SnSb (space group R3m) was studied in rVV10, where its volume per atom equals 36.2 Å³/atom. Experimentally, SnSb (Fm-3m) has a volume of 28.79 Å³/atom (diffraction).
potassium gold hydride (KAuH$_3$) (space group I4/mmm) was studied in vdW-DF2, where its volume per atom equals 16.2 Å³/atom.
Within DFT-PBEsol, CoNiAl2 (space group Pmma) (-1% biaxial strain in the (010) plane) is found to have a volume per atom of 11.4 Å³/atom.
Within AM05, zirconium vanadium oxide (ZrV$_2$O$_6$) (space group Cm) (magnetic configuration: parallel) is found to have a volume per atom of 11.2 Å³/atom.